Simulation summary

HSE06@PBE predicts that a neutral Se antisite on the S site (Se<sub>S</sub>) (site 3 of 3) in a sheet of W<sub>2</sub>S<sub>3</sub>Se (36-site supercell) has a computed largest energy gap near the Fermi level of 2.439 eV and a computed HOMO-LUMO gap of 2.439 eV.
LDA predicts that aluminium chloride (C2/m, monoclinic) has a computed energy gap of 4.76 eV.
PBEsol predicts that L10 NiPt(110) surface (P4/mmm, tetragonal) (13.3 Å slab) has a surface energy γ of 2.47 J/m2.
PBE predicts that the (110) surface of zinc-blende GaN (F-43m) (8.0 Å film) has a surface energy γ of 1.72 J/m2.
PBEsol gives a 2D sheet of PdPtTeSeS<sub>2</sub> a cell length a of 5.563 Å, a unit-cell edge length b of 5.687 Å, an average nearest-neighbor distance ⟨d<sub>NN</sub>⟩ of 2.321 Å, a thickness t measured between outermost atomic centres of 1.909 Å, an average distance between Se and its 3 nearest neighbours of 2.477 Å and an average distance between Te and its 3 nearest neighbours of 2.548 Å.
PET-OMat-S (machine-learned potential) gives Cs<sub>2</sub>PbCdCl<sub>6</sub> (P4/mmm, tetragonal) an E<sub>form</sub> of -1.67 eV per atom.
PBEsol+D3 gives As substituting for Se in SiSe2 (C2/c) (1 in 24) a computed largest energy gap near the Fermi level of 0.761 eV and a computed HOMO-LUMO gap of 0.340 eV. Measurements on undoped SiSe2 (phase not stated) find a band gap of 2.4 eV.
HSEsol gives Mg<sub>2</sub>Zn<sub>3</sub>S<sub>4</sub>Se (R3m, rhombohedral) a computed largest energy gap near the Fermi level of 2.849 eV and a computed HOMO-LUMO gap of 2.849 eV.
PBEsol predicts that Ge<sub>3</sub>Si<sub>5</sub> (Amm2, orthorhombic) (biaxially strained by +4.5% in the (001) plane) has a cell length a of 4.077 Å, a unit-cell edge length b of 8.146 Å and a lattice constant c of 10.64 Å.
RPBE predicts that bcc potassium(111) surface (21.4 Å slab) has an average DOS within approximately ±0.2 eV of the Fermi level of 0.869 states/eV per atom.
LDA predicts that a 2D sheet of manganese phosphorus trisulfide (C2/m, monoclinic) (number of layers: 2) (remark: not the ground state) has a magnetization M of 1.00 μB/atom.
PBE+D3(BJ) gives a 2D sheet of WMo<sub>2</sub>S<sub>6</sub> (Cm, monoclinic) (number of layers: 2) an average nearest-neighbor distance ⟨d<sub>NN</sub>⟩ of 2.403 Å, a thickness t measured between outermost atomic centres of 9.176 Å and an average layer-to-layer distance of 6.037 Å.
PET-MAD-S 1.6 (machine-learned potential) predicts that InBSb<sub>2</sub> (P3m1, trigonal) has a cell volume per atom of 25.5 Å³ per atom.
PBE gives an Ag-on-Ni substitution (Ag<sub>Ni</sub>) (next to 4 Ni, 3 Pt and 3 Si) in IrPt<sub>2</sub>Ni<sub>5</sub>Si<sub>4</sub> (P3m1, trigonal) (6.67% Ag-doped) a cell length a of 3.937 Å, a lattice constant c of 11.51 Å, an average of the 10 shortest interatomic distances from the doping site of 2.696 Å and a per-atom volume change ΔV/V<sub>0</sub> of 1.268 %.
LAK gives tetradymite-type Bi<sub>2</sub>Se<sub>2</sub>Te (remark: doubtful: it includes the strain energy of another functional's geometry) an E<sub>form</sub> of -0.20 eV per atom. In experiments on it, the formation enthalpy is -128 kJ/mol, or -0.265 eV/atom.
r2SCAN predicts that WTiO<sub>4</sub>(100) surface (I-4m2, tetragonal) (5.9 Å slab) has an average DOS within approximately ±0.2 eV of the Fermi level of 0.465 states/eV per atom.
HSE06@PBE gives a 2D sheet of GaAlTe<sub>2</sub> (remark: doubtful) a conduction band minimum below the vacuum level of 3.08 eV.
PBEsol gives GaInO<sub>3</sub>(0001) surface (R-3, rhombohedral) (4.7 Å slab) a surface energy γ of 1.28 J/m2.
HSE06@PBE gives GaAlPAs(11-20) surface (P3m1, trigonal) (3.9 Å slab) a computed E<sub>g</sub>^dir of 2.797 eV.
PBE+D3 gives a 2D sheet of m-gallium telluride (layer number N = 1) a computed energy gap of 1.42 eV. When GaTe (C2/m) is measured, the band gap is 1.67 eV (nanostructure, 4 layers, room-temperature photoluminescence peak).
PBE predicts that a neutral Sb antisite on the Te site (Sb<sub>Te</sub>) (next to 3 Ge and 3 Sb) in a sheet of GST124 (28-site supercell) has a thickness t measured between outermost atomic centres of 11.15 Å, a mean outward relaxation of the nearest neighbours around the defect of -0.058 Å and a largest atomic shift in the host crystal of 0.163 Å.
rSCAN gives C substituting for N in CaN2 (I4/mmm) (25% C) an average DOS within approximately ±0.4 eV of the Fermi level of 0.349 states/eV per atom.
HSEsol gives a N-on-O substitution (N<sub>O</sub>) (site 10 of 12) in WMo<sub>3</sub>O<sub>12</sub> (Pm, monoclinic) (4.17% N-doped) a computed HOMO-LUMO gap of 1.720 eV, a net μ<sub>spin</sub> per cell of 1 μ_B and a highest spin moment of any atom of 0.691 μ_B.
r2SCAN gives BaThTe<sub>4</sub>(110) surface (C2/m, monoclinic) (5.7 Å slab) a surface energy γ of 0.42 J/m2.
LDA predicts that an Al-on-Cu substitution (Al<sub>Cu</sub>) in Ni<sub>2</sub>Cu<sub>2</sub>N (P4/mmm, tetragonal) (25% Al-doped) has an average DOS within approximately ±0.4 eV of the Fermi level of 0.454 states/eV per atom.
HSE06@PBE gives Ga<sub>6</sub>P<sub>3</sub>Sb<sub>2</sub>As(100) surface (C2, monoclinic) (6.1 Å slab) a computed energy gap of 1.04 eV.
PBE+D3(BJ) predicts that Au<sub>4</sub>Br<sub>3</sub>Cl (Imm2, orthorhombic) has a ⟨ε<sub>∞</sub>⟩ of 5.633 and a zero-frequency electronic refractive index (directional average) of 2.373.
PBEsol gives neutral N at an interstitial site (N<sub>i</sub>) in Ti<sub>2</sub>Ag (I4/mmm, tetragonal) (+2% biaxial strain in the (001) plane, 27-atom supercell) a largest atomic shift in the host crystal of 0.305 Å.
MACE-MPA-0 (machine-learned potential) predicts that NaLiTaNbO<sub>6</sub> (C2, monoclinic) has a maximum phonon frequency at Γ (simulation cell) of 727.5 cm^-1.
PBEsol gives a neutral Mo vacancy (V<sub>Mo</sub>) in Mo<sub>6</sub>PtAl (Pm-3, cubic) (32-site supercell) an average DOS within approximately ±0.4 eV of the Fermi level of 0.759 states/eV per atom.
PET-OMat-S (machine-learned potential) gives the (11-20) surface of Ti2ZrCN2 (P3m1) (9.3 Å film) a surface energy γ of 2.62 J/m2.
PBE predicts that PtPdSe<sub>4</sub>(010) surface (P2<sub>1</sub>/c, monoclinic) (11.8 Å slab) (remark: doubtful: the gap is so narrow that the bands may be crossed or inverted) has a computed E<sub>g</sub>^dir of 0.380 eV.